Computed values

[PBE+D3(BJ)] antifluorite Mg₂Sn (space group Fm3̄m), under 1.5 GPa: volume = 24 Å³ per atom [lab value: Mg2Sn (Fm-3m) at ambient pressure: volume 25.73 Å³/atom (diffraction)]
[r2SCAN meta-GGA] iridium platinum palladium silicide (IrPt₂PdSi₄) (space group Pm), under biaxial strain of +2% in the (001) plane, other dimensions fixed (remark: doubtful): energy relative to the unstrained cell = 15.32 meV/atom
[DFT (PBE)] rhombohedral Sb, +2% (0001) biaxial strain: lowest optical phonon at the zone centre (negative if imaginary) = 83.42 cm⁻¹
[DFT (PBEsol)] arsenopyrite-type CoSb₂: shortest distance from Co to its first shell of neighbours = 2.478 Å, longest distance from Co to its first shell of neighbours = 2.570 Å
[DFT (PBE)] hafnium zirconium titanium oxide (Hf₂ZrTiO₈) (space group Pmm2), -2% (001) biaxial strain: longest distance from Zr to its first shell of neighbours = 2.169 Å, strain normal to the (001) plane = 3.165 %
[r2SCAN meta-GGA] Ti₂ZrCN₂ (space group P3m1), -1% uniaxial deformation along [11̄00]: lattice constant a = 3.094 Å, lattice constant c = 7.622 Å, density = 5.928 g/cm³, mean distance to the nearest neighbour = 2.158 Å, shortest distance from C to its first shell of neighbours = 2.142 Å, longest distance from C to its first shell of neighbours = 2.264 Å
[MACE-MPA-0 (machine-learned potential)] sodium chromium oxide (NaCrO₂) (space group C2/m), under 12 GPa (remark: doubtful): volume = 10 Å³ per atom
[PBEsol+D3(BJ)] Sn4SSe7 (space group Pm) (remark: doubtful: it includes the strain energy of another functional's geometry): formation energy = -0.4 eV per atom